{"formula": "wurtzite ZnS", "xc": "LDA", "volume [Å³ per atom]": 19.0, "measured": "volume 19.81 Å³/atom (diffraction)"}
{"formula": "LaCu2", "sg": "P6/mmm", "case": "at 1 GPa", "xc": "WC", "volume [Å³ per atom]": 19.7, "measured": "LaCu2 (P6/mmm) at ambient pressure: volume 20.76 Å³/atom (diffraction)"}
{"formula": "trigonal Se", "sg": "P3121", "xc": "SevenNet-l3i5 (machine-learned potential)", "remark": "doubtful: it relaxed to a cell whose proportions differ from the given one's by over 8%", "bulk modulus [GPa]": 4, "measured": "bulk modulus 7.9 GPa (hexagonal, piston displacement)"}
{"formula": "Ca2NH", "sg": "P-3m1, #164", "case": "shear strain of +4.5% between the [11-20] and [1-100] directions", "xc": "HSE06@PBE", "calculated smallest direct gap [eV]": 2.681}